Simulation summary

PbSrSb₄O₁₂ in P-31m by SevenNet-l3i5 (machine-learned potential) -> formation energy from the elements -1.68 eV atom⁻¹
AuNiSn₂ in R3 by DFT (PBE) -> N(E) within ~0.4 eV of EF 0.482 states/eV per atom
TiCrCN in R3m by r2SCAN+rVV10 (remark: not the ground state) -> N(E) within ~0.2 eV of EF 0.355 states/eV per atom, Fermi-surface average of vF 3.790 10⁵ m/s, spin polarization P close to the Fermi level 48.98 %, maximum local spin moment 2.537 Bohr magnetons
ordered W₀.₅Mo₀.₅S₀.₂₅Se₁.₇₅ in P3m1 by r2SCAN+D3(BJ) -> formation energy from the elements -0.72 eV atom⁻¹
YPtZn in I4mm, +0.75% shear deformation between [001] and [100] by DFT (PBEsol) -> N(E) within ~0.2 eV of EF 0.447 states/eV per atom, Fermi-surface average of vF 5.203 10⁵ m/s, strain-induced change in total energy 0.092 meV per atom, σ_shear 0.232 GPa
Sr₆CN₂Se in P4/mmm by DFT (PBEsol) -> atomic volume 24.8 Å³/atom
ordered Hf₀.₂₅Zr₀.₅Ti₀.₂₅O₂ in P-42m, uniaxial strain ε = +0.75% along [001] by DFT (PBE) -> calculated Eg (direct) 3.446 eV
Cs₂SnBrClI₄ in I4mm by PBE0@PBE -> calculated Eg (direct) 1.981 eV
ordered CrP₀.₅As₀.₅ in P-6m2, at 1.5 GPa by DFT (PBE) -> N(E) within ~0.2 eV of EF 0.660 states/eV per atom, spin polarization P close to the Fermi level 23.50 %, maximum local spin moment 2.189 Bohr magnetons
anatase (TiO₂), +3% shear deformation between [110] and [001] by DFT (PBEsol) (remark: without LO-TO splitting) -> top zone-centre optical mode 622 1/cm [lab value: unstrained TiO2 (anatase, I41/amd): highest zone-centre phonon = 639 cm⁻¹ (powder, Raman)]
CsCo2NbO6 in Pmn21 by DFT (r2SCAN) -> magnetic moment 0.00 Bohr magnetons per atom
Mn₂AuZn in P4/mmm, uniaxial strain ∥ [001]: -2.25%, transverse dimensions constant by DFT (PBE) -> N(E) within ~0.4 eV of EF 0.681 states/eV per atom, maximum local spin moment 3.549 Bohr magnetons, strain-induced change in total energy 3.530 meV per atom, stress along the uniaxial loading direction (positive for tension) -3.135 GPa